Computed values

Task: estimate the r2SCAN result for orthorhombic intermetallic FeCuNi3 [Imm2, #44].
Answer: mean atomic volume 11.0 Å3/atom

Task: estimate the PBEsol result for Nb3V2Te4 [Cm].
Answer: mean atomic volume 20.2 Å3/atom

Q: What does HSE06 give for hexagonal cesium copper selenide CsCuSe [P63/mmc, #194]?
A: The mean atomic volume is 28.9 Å3/atom.

Task: estimate the MACE-MPA-0 (machine-learned potential) result for hexagonal intermetallic MgPtGa [P-62m, #189].
Answer: mean atomic volume 17.4 Å3/atom

Q: What does r2SCAN give for cubic perovskite sodium niobate (at 8 GPa)?
A: The mean atomic volume is 11.9 Å3/atom.
In experiments on NaNbO3 (Pm-3m) at ambient pressure, the volume is 12.24 Å³/atom (diffraction).

Q: What does PBEsol give for triclinic indium zirconium telluride In4ZrTe4 [P-1, #2] (+1% uniaxial strain along [001])?
A: The mean atomic volume is 30.1 Å3/atom.

Q: What does PBEsol give for anatase-type SnO2 [I41/amd]?
A: The mean atomic volume is 13.8 Å3/atom.
As measured, SnO2 (P42/mnm) has a volume of 11.91 Å³/atom (diffraction).

Task: estimate the r2SCAN result for cubic intermetallic Y3ScIn4 [Im-3m, #229].
Answer: mean atomic volume 25.5 Å3/atom

Task: estimate the r2SCAN result for cubic copper aluminum fluoride CuAlF4 [P-43m, #215] (at 2 GPa).
Answer: mean atomic volume 13.2 Å3/atom

Task: estimate the r2SCAN result for rhombohedral Hg8SeTe7 [R3m, #160].
Answer: mean atomic volume 34.8 Å3/atom

Q: What does SevenNet-l3i5 (machine-learned potential) give for trigonal Nd2CN2O2 [P-3m1, #164]?
A: The mean atomic volume is 15.9 Å3/atom.

Q: What does r2SCAN give for tetragonal cesium tungsten oxide Cs3WO8 [I-42m, #121]?
A: The mean atomic volume is 19.1 Å3/atom.

Q: What does r2SCAN+rVV10 give for molybdite (molybdenum(VI) oxide)?
A: The mean atomic volume is 12.3 Å3/atom.
In the lab, it shows a volume of 12.68 Å³/atom (293 K, diffraction).

Task: estimate the HSE06 result for cubic neptunium monosulfide [Fm-3m, #225].
Answer: mean atomic volume 21.4 Å3/atom

Q: What does PBEsol give for In4NSb3 [R3m] (at 1.5 GPa)?
A: The mean atomic volume is 28.6 Å3/atom.

Task: estimate the PBEsol result for Li4In2Al2Se3S5 [P1].
Answer: mean atomic volume 22.1 Å3/atom